Calculated properties

| Compound | Symmetry | Case | experimental value | Method | Remark | Result |
|---|---|---|---|---|---|---|
| Ta₂WMo | No. 99 | (110) facet, slab thickness = 6.8 Å | - | v2-sregTM | - | work function 4.80 eV |
| MnSbTe | No. 14 | - | - | PBEsol+DMFT | - | largest lasting moment of a d shell in the paramagnet 1.702 μB; largest instantaneous moment of a d shell 2.417 μB; mass enhancement of the quasiparticles 3.799 |
| NiPdSi | P-62m | - | - | r2SCAN | - | elastic constant C44 98.98 GPa; Poisson's ratio (Hill average) 0.393; longitudinal speed of sound in a polycrystal 5.418 km/s; transverse speed of sound in a polycrystal 2.276 km/s; elastic Debye temperature 329.4 K |
| TiCo | Pnma | - | TiCo (Pm-3m): formation enthalpy -82.6 kJ/mol (298 K, direct synthesis calorimetry) | r2SCAN | - | formation energy -0.25 eV/atom |
| ScAsTe | - | slab cut parallel to the (010) plane, ~8 Å thick, indexed on the ordered crystal's axes, outermost As replaced by Sb | - | HSE06 | doubtful: this k-mesh is coarse for a metal | work function 4.46 eV |
| La₂RhSn₄ | No. 38 | (010) facet, slab thickness = 4.6 Å | - | r2SCAN | - | work function 3.27 eV |
| Ga₄Al₃As₆Sb | No. 8 | neutral Al monovacancy (site 1 of 3), calculated in a cell of 56 atoms | - | HSE06 | - | calculated gap between filled and empty levels 0.000 eV |
| Ba₃Sr₃S₂Te₂Se₂ | No. 10 | - | - | mTASK | - | calculated band gap 3.58 eV |